First-principles data

With BLYP, we obtain for LaV2Al20 (Fd-3m) a P-wave velocity of 6.51 km s⁻¹, a shear sound velocity of 3.83 km s⁻¹ and a Θ_D of 486 K. Measurements on LaV2Al20 (Fd-3m) find a Debye temperature of 430 K (CeCr2Al20-type cubic, powder, calorimetric, heat capacity).
With RPBE, we obtain for hcp Sc (P63/mmc) a P-wave velocity of 5.56 km s⁻¹, a shear sound velocity of 3.16 km s⁻¹ and a Θ_D of 354 K. When Sc (P63/mmc) is measured, the longitudinal speed of sound is 5.57 km/s (polycrystal, transducer transit time), the transverse speed of sound is 3.07 km/s and the Debye temperature is 360 K (low-temperature value).
Calculations on IrSb3 (#204) with SCAN yield a P-wave velocity of 4.71 km s⁻¹, a shear sound velocity of 2.74 km s⁻¹ and a Θ_D of 309 K. Measurements on it find a longitudinal speed of sound of 4675 m/s, or 4.675 km/s (skutterudite, 298 K, ultrasonic), a transverse speed of sound of 2717 m/s (skutterudite, 298 K, ultrasonic) and a Debye temperature of 303 K (skutterudite).
Calculations on Ti3AlC2 (P63/mmc) with vdW-DF-cx yield a P-wave velocity of 8.93 km s⁻¹, a shear sound velocity of 5.56 km s⁻¹ and a Θ_D of 785 K. Experiment gives Ti3AlC2 (P63/mmc) a longitudinal speed of sound of 8880 m/s, or 8.88 km/s (312 MAX phase), a transverse speed of sound of 5.44 km/s (polycrystal, ultrasonic pulse-echo) and a Debye temperature of 760 K (from elastic constants, elastic measurements).
With BLYP, we obtain for PbTaSe2 (#187) a P-wave velocity of 3.06 km s⁻¹, a shear sound velocity of 1.65 km s⁻¹ and a Θ_D of 176 K. As measured, it has a Debye temperature of 144 K (single crystal, calorimetric, low-temperature heat capacity).
Calculations on Tl-2212 (Tl2Ba2CaCu2O8) with r2SCAN+U yield a P-wave velocity of 4.73 km s⁻¹, a shear sound velocity of 2.62 km s⁻¹ and a Θ_D of 351 K. Experimentally, Tl2Ba2CaCu2O8 (I4/mmm) has a Debye temperature of 250 K (calorimetric, low-temperature limit, approximate).
With vdW-DF-cx, we obtain for Sr (#225) a P-wave velocity of 2.79 km s⁻¹, a shear sound velocity of 1.59 km s⁻¹ and a Θ_D of 129 K. Measurements on Sr (Fm-3m) find a longitudinal speed of sound of 2.7 km/s, a transverse speed of sound of 1530 m/s (fcc, 298 K) and a Debye temperature of 147 K (fcc).
Calculations on fluorite-type CoSi2 (Fm-3m) with r²SCAN yield a P-wave velocity of 7.73 km s⁻¹, a shear sound velocity of 3.95 km s⁻¹ and a Θ_D of 564 K. As measured, CoSi2 (Fm-3m) has a Debye temperature of 520 K (calorimetric, low-temperature specific heat).